Simulation summary

When CaCuAs (P63/mmc) is calculated with r2SCAN, the hole mass (in the ab plane) is 0.14 m_e and the hole mass (along c) is 0.78 m_e. We ran r2SCAN on Pt₁₂Mg₃Si (P4/mmm, no. 123) and found that its unscreened plasma energy of free electrons is 4.53 eV, its least unscreened plasma energy over polarisations is 3.76 eV, its lowest plasmon is 20.18 eV, its sunlight absorbed by an opaque piece is 36 %, its daylight through a 10 nm film is 14 % and its width of hyperbolic range is 0.00 eV. When Co₂LaAsN (Cmcm, no. 63) is calculated with r2SCAN, the field gradient Vzz (La) is -9.33 ×10²¹ V/m², the field gradient's asymmetry (La) is 0.82, the quadrupole coupling size (La) is 46.5 MHz, the highest NQR line (La) is 9.25 MHz, the field gradient Vzz (Co) is 2.38 ×10²¹ V/m² and the field gradient's asymmetry (Co) is 0.94. We ran r2SCAN+rVV10 on PdNTe (P2₁/c, no. 14) and found that its elastic constant (C46) is -3.8 GPa. When IrPTe (P213) is calculated with r2SCAN, the theoretical band gap is 1.1 eV. We ran HSE06 on PuCa₂O₆ (Pnnm, no. 58) and found that its theoretical band gap is 2.4 eV. We ran r2SCAN+rVV10 on RbPSe₃ (P3₁21, no. 152) and found that its volume is 30 Å³ per atom. In experiments on RbPSe3 (P3121), the volume is 29.22 Å³/atom (100 K, diffraction). We ran r2SCAN+rVV10 on PrSm3S6 (P21/m) and found that its electron effective mass is 0.76 electron masses.